Calculated properties

* Ge2Si (P3m1), +1.5% biaxial strain in the (0001) plane: GFN1-xTB (tight binding) volume 24.0 Å³ per atom
* ordered Al0.25In0.75As (P-43m): mBJ theoretical smallest direct gap 1.140 eV
* NaCl-type lanthanum monoantimonide, under biaxial strain of -2% in the (001) plane: vdW-DF2 volume 36.9 Å³ per atom [measured: unstrained LaSb (Fm-3m): volume 34.17 Å³/atom (diffraction)]
* hafnium(IV) silicate (P-42_1m): PBE energy of formation -2.93 eV per atom [measured: HfSiO4 (hafnon (zircon structure), I41/amd): formation enthalpy -2050.6 kJ/mol (298 K, drop solution calorimetry)]
* Mn3SbO4F3 (R3): PBE+U lattice constant a 14.85 Å, lattice constant c 3.882 Å
* MgPb2F6 (P-3m1): HSE06@PBE theoretical band gap 5.83 eV
* NbW2TiC4 (Pmm2), P = 5 GPa: r²SCAN density of states within about 0.2 eV of the Fermi level 0.529 states/eV per atom
* ordered Sb2S1.5Se1.5 (P2_1/m), under biaxial strain of -1% in the (001) plane: r2SCAN+D3(BJ) lattice constant a 11.24 Å, lattice constant b 3.871 Å, lattice constant c 11.87 Å, density 5.276 g/cm³, mean distance to the nearest neighbour 2.566 Å, shortest distance from Sb to its first shell of neighbours 2.467 Å
* AlYN2 (R-3m): PBEsol mean electron mass 0.30 electron masses
* WReSe3Te (P3m1): PBEsol density of states within about 0.2 eV of the Fermi level 0.565 states/eV per atom
* SnSi2O6 (C2), on the lattice of GeSi2O6: r2SCAN0 theoretical band gap 6.36 eV
* Bi6Te5Se (P3m1), ε_[1-100] = +2%, uniaxial: GFN1-xTB (tight binding) volume 30.2 Å³ per atom
* SiO2 (P6222), +2.4% biaxial strain in the (10-10) plane: r²SCAN (remark: doubtful) hole mass (harmonic mean over directions) 2.562 m_e, energy relative to the unstrained cell 10.48 meV/atom
* nickel(II) metaphosphate (P-1): vdW-DF-C09 net moment 0.22 μB per atom
* EuPb3 (Pm-3m): PBEsol (remark: not the ground state; doubtful) density of states within about 0.2 eV of the Fermi level 0.532 states/eV per atom, mean Fermi velocity 3.265 10⁵ m/s, spin polarisation near the Fermi level 29.34 %
* Sr5Fe2BiO10 (I4/mmm): PBE+U net moment 0.50 μB per atom